Computed values

When ErRuIr (Imma) is calculated with r2SCAN meta-GGA, the volume is 17.4 Å³/atom. We ran r2SCAN meta-GGA on wurtzite-derived cadmium germanium nitride and found that its volume is 13.1 Å³/atom. We ran r2SCAN meta-GGA on Na3CuTa4O12 (P42/nmc) and found that its volume is 11.4 Å³/atom. We ran r2SCAN meta-GGA on DyScRu4Si2C2 (Amm2) and found that its volume is 14.5 Å³/atom. We ran r2SCAN meta-GGA on Ta4CN3 (P-6m2) and found that its volume is 10.9 Å³/atom. We ran r2SCAN meta-GGA on ThMnGeO (P4/nmm) and found that its volume is 17.7 Å³/atom. We ran r2SCAN meta-GGA on L12 Ni3Ge and found that its volume is 11.0 Å³/atom. In experiments on NaSi2N3 (Cmc21), the volume is 10.59 Å³/atom (293 K, diffraction). We ran HSEsol on NaSi2N3 (P31) and found that its volume is 10.3 Å³/atom. We ran r2SCAN meta-GGA on Ca2HfSnO6 (P21/c) and found that its volume is 12.5 Å³/atom. As measured, LiGaS2 (Pna21) has a volume of 19.90 Å³/atom (diffraction). We ran r2SCAN meta-GGA on lithium thiogallate (I-42d) and found that its volume is 20.0 Å³/atom. When W4Mn3Fe5 (P-6m2) is calculated with r2SCAN meta-GGA, the volume is 12.7 Å³/atom. We ran r2SCAN meta-GGA on NaCuTa2O6 (P42/nmc) and found that its volume is 11.1 Å³/atom. When ThNi2RuBe2 (Cmmm) is calculated with r2SCAN meta-GGA, the volume is 13.3 Å³/atom. When Cu2Mg3S4 (P42/nmc) is calculated with r2SCAN meta-GGA, the volume is 19.8 Å³/atom. When TaN (P6/mmm) is measured, the volume is 11.31 Å³/atom (diffraction). When δ-tantalum nitride (Fm-3m) is calculated with r2SCAN meta-GGA, the volume is 10.6 Å³/atom. We ran r2SCAN meta-GGA on Zr2Ti2Cu2O (I4/mmm) and found that its volume is 15.5 Å³/atom. When Zr3ZnO (Pm-3m) is calculated with r2SCAN meta-GGA, the volume is 17.2 Å³/atom. When Zr3Ti3BeGe2 (P-62m) is calculated with DFT (PBEsol), the volume is 17.2 Å³/atom. We ran r2SCAN meta-GGA on Sc2B2O (P63/mmc) and found that its volume is 10.4 Å³/atom. We ran r2SCAN meta-GGA on CrB-type scandium monosilicide and found that its volume is 18.1 Å³/atom. Experiment gives TeO3 (R-3c) a volume of 11.35 Å³/atom (diffraction). We ran r²SCAN+rVV10 on tellurium trioxide (P-31c) and found that its volume is 11.0 Å³/atom. When Hf2IrZn (Fm-3m) is calculated with r2SCAN meta-GGA, the volume is 17.6 Å³/atom. As measured, DyCo2Si2 (I4/mmm) has a volume of 15.10 Å³/atom (diffraction). When DyCo2Si2 (I4/mmm) is calculated with r2SCAN meta-GGA, the volume is 14.4 Å³/atom. When YBe2C4 (Cmcm) is calculated with DFT (PBEsol), the volume is 12.1 Å³/atom.